trigonal RuCo$_6$Ag$_3$ in P3m1 was studied in MACE-MPA-0 (machine-learned potential), where its volume per atom equals 14 A^3/atom. Experiment gives Ta (P-421m) a volume of 18.41 Å³/atom (diffraction). Within MACE-MPA-0 (machine-learned potential), Ta in Cccm is found to have a volume per atom of 18 A^3/atom. Experiment gives unstrained YTaO4 (C2/c) a band gap of 5.0 eV (transmittance). Within DFT-HSE06, YTaO4 in Cmc21 (+3% uniaxial strain along [001], other dimensions held) is found to have a theoretical direct gap E$_g$,dir of 5.294 eV. Within PET-OMAD-S (machine-learned potential), HgZnSSe in R3m is found to have a volume per atom of 24 A^3/atom. Cu4MnSi2S7 in C2 was studied in GW (G0W0 from r2SCAN), where its theoretical band gap equals 2.1 eV. Ru8Si in I4/mmm was studied in MACE-MPA-0 (machine-learned potential), where its lowest zone-center optical phonon frequency (negative if imaginary) equals 104.0 1/cm. Within DFT-PBEsol, PbLa2Nb2O9 in I4/mmm (on the lattice of BaLa2Nb2O9) is found to have an electron band mass of 0.44 m0. orthorhombic SbGaS$_2$Se in Cmc2$_1$ was studied in rev-vdW-DF2, where its ΔH$_f$ equals -0.5 eV per atom.